DFT results

RuAg in P6̄m2 by PBE → volume 15.8 Å³ per atom
BaSrF4 in P4/nmm, -0.5% biaxial strain in the (001) plane by LDA → volume 16.5 Å³ per atom
BaSrHfZrO6 in F-43m by SCAN → volume 14.3 Å³ per atom
Sc2Ni2SnTe in R3m, at 3 GPa by PET-OMat-S (machine-learned potential) → volume 18.7 Å³ per atom
anti-CdCl2-type cesium oxide, biaxially strained by -2.4% in the (0001) plane by MS2 → volume 34.2 Å³ per atom [experiment: unstrained Cs2O (R-3m): volume = 33.10 Å³/atom (diffraction)]
PtPdTe₄ in P2₁/c, uniaxial [001] strain of -2.4% by r2SCAN → volume 24.5 Å³ per atom
WTiC in Pna2₁, biaxially strained by +0.75% in the (001) plane by PBE → volume 12.7 Å³ per atom
AuAgPb₂ in Fm3̄m by PBEsol → volume 22.8 Å³ per atom